Task: estimate the DFT-r2SCAN result for AsBaPZn2 (P21/c, monoclinic).
Answer: volume 23.1 Å^3/atom

Q: What does DFT-r2SCAN give for LaCu3O6 (P-1)?
A: The volume is 11.1 Å^3/atom.

Q: What does DFT-r2SCAN give for BaO7Te2 (Cmcm, orthorhombic)?
A: The volume is 13.4 Å^3/atom.

Q: What does r2SCAN+rVV10 give for B3S6Sc (Pa-3, cubic)?
A: The volume is 16.2 Å^3/atom.

Q: What does DFT-r2SCAN give for ThCr2Si2-type As2BaPd2 (I4/mmm, tetragonal)?
A: The volume is 21.3 Å^3/atom.

Task: estimate the DFT-r2SCAN result for perovskite NaSbO3 (Pnma).
Answer: volume 11.3 Å^3/atom
In the lab, it shows a volume of 11.21 Å³/atom (diffraction).

Q: What does r2SCAN+rVV10 give for InLaMgTe4 (I-4, tetragonal)?
A: The volume is 33.4 Å^3/atom.

Task: estimate the DFT-r2SCAN result for N3VW (P-6m2, hexagonal).
Answer: volume 10.4 Å^3/atom

Task: estimate the HSEsol result for Cs2Pd3Se4 (Fmmm).
Answer: volume 28.5 Å^3/atom

Q: What does r2SCAN+rVV10 give for GeMoP6Si (P1, triclinic)?
A: The volume is 17.1 Å^3/atom.

Q: What does DFT-r2SCAN give for NiRh3Al4 (I4/mmm)?
A: The volume is 12.9 Å^3/atom.

Q: What does DFT-r2SCAN give for rock-salt barium monosulfide?
A: The volume is 33.2 Å^3/atom.
When BaS (Fm-3m) is measured, the volume is 32.58 Å³/atom (diffraction).

Task: estimate the DFT-r2SCAN result for ordered Ba1.5Ca0.5SiO4 (P-3m1, trigonal).
Answer: volume 15.3 Å^3/atom

Q: What does DFT-r2SCAN give for B4Si3 (C2/m, monoclinic)?
A: The volume is 12.6 Å^3/atom.

Q: What does DFT-r2SCAN give for CHf2Ta (P-1, triclinic)?
A: The volume is 16.8 Å^3/atom.

Task: estimate the r2SCAN+U result for O7Si2V3 (C2/m, monoclinic).
Answer: volume 13.7 Å^3/atom

Q: What does DFT-r2SCAN give for Mg3O5Ti (Cmme, orthorhombic)?
A: The volume is 10.3 Å^3/atom.

Task: estimate the r2SCAN+rVV10 result for TiO2(CO2)2 (P-1).
Answer: volume 13.7 Å^3/atom

Task: estimate the DFT-r2SCAN result for Al12Fe (Im-3, cubic).
Answer: volume 15.8 Å^3/atom

Q: What does DFT-r2SCAN give for Fe2MgTi4 (I4/mmm, tetragonal)?
A: The volume is 15.9 Å^3/atom.

Q: What does DFT-r2SCAN give for Fe2RhTa (P3m1, trigonal)?
A: The volume is 13.7 Å^3/atom.

Task: estimate the r2SCAN+rVV10 result for GeS2 (Cmce) (no spin).
Answer: volume 23.9 Å^3/atom
As measured, GeS2 (I-42d) has a volume of 22.88 Å³/atom (diffraction).

Q: What does DFT-r2SCAN give for C2Ni2Y (Cmcm, orthorhombic)?
A: The volume is 11.2 Å^3/atom.

Q: What does DFT-r2SCAN give for Cr3Si5Zr2 (C2/c, monoclinic) (non-spin-polarized)?
A: The volume is 14.3 Å^3/atom.

Task: estimate the DFT-r2SCAN result for O6Sc2SiSr (Cmc21, orthorhombic).
Answer: volume 12.8 Å^3/atom

Q: What does DFT-r2SCAN give for Bi2Hf3Ta3 (R32, rhombohedral)?
A: The volume is 20.7 Å^3/atom.

Q: What does DFT-r2SCAN give for Co3Rh (Fm-3m, cubic)?
A: The volume is 12.0 Å^3/atom.

Q: What does DFT-HSE06 give for I6Mn2V (Pnnm, orthorhombic)?
A: The volume is 33.5 Å^3/atom.

Q: What does DFT-r2SCAN give for Cu4Nb3O12W (Cm, monoclinic)?
A: The volume is 14.4 Å^3/atom.

Task: estimate the DFT-r2SCAN result for Sc8O7 (P2/c).
Answer: volume 11.8 Å^3/atom

Q: What does r2SCAN+U give for NiO5Sr3 (P4/mmm, tetragonal)?
A: The volume is 13.9 Å^3/atom.

Q: What does DFT-r2SCAN give for CuInO (P3)?
A: The volume is 13.8 Å^3/atom.